AlB2-type hafnium diboride [P6/mmm] / AM05 / volume per atom: 9.7 Å3/atom [lab value: volume = 9.90 Å³/atom (diffraction)]
matlockite-type barium fluoride chloride / r2SCAN, Reuss's bound at 300 K / bulk elastic modulus: 43 GPa [lab value: bulk modulus = 62 GPa]
ZnB12O24H10 [P21/c] / r2SCAN meta-GGA / cohesive energy E_coh: 5.59 eV atom⁻¹
cubic spinel cadmium indium oxide / optB86b-vdW / ΔEf: -1.58 eV atom⁻¹